crystal  space group  case  functional  remark  result  experiment
Ga4SeS3  C2/m  C2/m order with 50% unlike pairs  HSE06+D3  -  calculated electronic band gap 2.43 eV  -
MoNb2Te6  C2/m  -  r²SCAN+D3(BJ)  -  volume 26.6 Å³/atom  -
CuMg2As2O8  P-1  -  PET-OMat-S (machine-learned potential)  -  frequency of the lowest Γ-point optical mode (negative values denote imaginary frequencies) 110.4 cm^-1  -
PdFe5  P-3m1  -  GGA-PBEsol  without LO-TO splitting  highest Γ-point phonon frequency 314 cm^-1  -
FeWV6  Amm2  -0.5% biaxial strain in the (001) plane  SevenNet-l3i5 (machine-learned potential)  -  volume 13.3 Å³/atom  -
ScSb2O4Cl  P4/mmm  on the lattice of LuSb2O4Cl  HSE  -  calculated Eg^dir 2.425 eV  -
moganite (silicon dioxide)  C2/c  +1.5% shear strain between [010] and [001]  DFT-LDA  -  calculated Eg^dir 6.000 eV  unstrained SiO2 (P42/mnm): optical gap 8.75 eV (single crystal, 290 K, optical absorption threshold)
Ga5AlP4Sb2  P3m1  on the lattice of Ga5AlAs4Sb2  GGA-PBEsol  -  calculated electronic band gap 0.00 eV  -
Ti6O  P-31c  +2.4% biaxial strain in the (10-10) plane  r²SCAN  -  N(E) within ~0.4 eV of EF 0.794 states/eV per atom; strain energy per atom 9.370 meV/atom; mean biaxial stress (tension positive) 4.683 GPa  -
UPbBa2O6  Fm-3m  -  HSE  -  volume 17.9 Å³/atom  -
Cd3HgSe2Te2  R3m  -3% biaxial strain in the (10-10) plane, other dimensions held  r²SCAN  -  strain energy per atom 20.65 meV/atom; mean biaxial stress (tension positive) -3.463 GPa  -
TiV2Si2C5  P3m1  +1% biaxial strain in the (0001) plane, other dimensions held  r²SCAN  -  calculated electronic band gap 0.00 eV  -
2H-MoSSe  P63mc  -  r²SCAN+rVV10  -  C44 17.91 GPa; Poisson's ratio (Hill) 0.204  -
ZnHf  P4/nmm  -  GGA-PBEsol  -  N(E) within ~0.2 eV of EF 0.612 states/eV per atom; ⟨vF⟩ 4.071 10⁵ m/s; VRH shear modulus G 56.36 GPa; E_VRH 144.9 GPa; C11 180.2 GPa; C12 61.05 GPa  -
MoF6  Im-3m  at 6 GPa  vdW-DF2  -  volume 15.3 Å³/atom  MoF6 (Pnma) at ambient pressure: volume 14.16 Å³/atom (diffraction)
NdNaSe2  R-3m  -  MS1  -  E_form -1.82 eV per atom  -